Computed values

r²SCAN+rVV10 run on ReSb₂Sc₆ (P6̄2m) finished: atomic volume = 22.4 Å3/atom
HSEsol run on Sr8Hg7CdS16 (P-1) finished: atomic volume = 26.4 Å3/atom
r²SCAN run on LiAlSe2 (Pna21) finished: atomic volume = 23.3 Å3/atom
r²SCAN+D4 run on Mo5Te2Se6 (Cmce) finished: atomic volume = 21.7 Å3/atom
r²SCAN run on HgPd (P2₁3) finished: atomic volume = 18.1 Å3/atom; vs experimental value: HgPd (P4/mmm): volume = 16.91 Å³/atom (diffraction)
r²SCAN run on CaRh (Pm3̄m) finished: atomic volume = 19.5 Å3/atom
HSEsol run on AsBe₈Sb₁₅Si₈ (C2) finished: atomic volume = 23.5 Å3/atom
HSE run on GeO₄PbSr (P2₁2₁2₁) finished: atomic volume = 15.8 Å3/atom
r²SCAN run on Al₂CIr₃ (P4₁32), no spin finished: atomic volume = 12.7 Å3/atom
r²SCAN run on Mg₃Te₄Zn (I4̄2m) finished: atomic volume = 32.5 Å3/atom
r²SCAN run on inverse perovskite Ba₃OSi finished: atomic volume = 30.9 Å3/atom
r²SCAN+rVV10 run on O₃Rb₂Sn₂ (R3̄m) finished: atomic volume = 22.6 Å3/atom; vs experimental value: volume = 23.07 Å³/atom (diffraction)